DFT results

r2SCAN+D4 predicts that P14Se6 (space group P1, No. 1) has a net spin moment of 0.0 μB/atom.
r2SCANh predicts that CsAgCoF6 (space group C2/c) has a theoretical smallest direct gap of 2.38 eV and a density ρ of 4.59 g/cm3.
GGA-PBEsol predicts that FeCaO3 (space group Im-3, No. 204) has an E_form of -2.1 eV/atom.
HSEsol predicts that Bi2Cl (space group Pnma, No. 62) has an E_form of -0.4 eV/atom.
HSE gives Au3KS2 (space group P-3m1, No. 164) a theoretical smallest direct gap of 2.76 eV.
r2SCAN+rVV10 gives zabuyelite (Li2CO3) a net spin moment of 0.0 μB/atom.
HSE predicts that HfSe2S (space group P21/m) has a theoretical E_gap of 1.2 eV.
r2SCAN+rVV10 gives Mn2CuNaO6 (space group P63/mcm, No. 193) a bulk modulus K of 75 GPa.
HSEsol gives CdBaS2 (space group P3121, No. 152) an average volume per atom of 30 Å3/atom. Measurements on CdBaS2 (Pnma) find a volume of 26.38 Å³/atom (diffraction).
GGA-PBE gives MnVB (space group Cmcm, No. 63) a net spin moment of 0.0 μB/atom.
PBEsol+U+V predicts that MnNi4O5 (space group R-3m, No. 166) (element: Ni) has an average linear-response Hubbard U of 7.50 eV, a metal–ligand Hubbard ⟨V⟩ (LR) of 0.70 eV and a PBEsol+U+V d-orbital weight at the VBM of 34 %.
PBEsol+DMFT at 600 K gives MnPb2TeO6 (space group Fm-3m, No. 225) a magnetic-ion contribution to the states at the poorer edge of the DMFT gap (0 if there is no gap or a wide band sets it) of 1 % and a mean persistent Mn moment (DMFT) of 4.8 μ_B.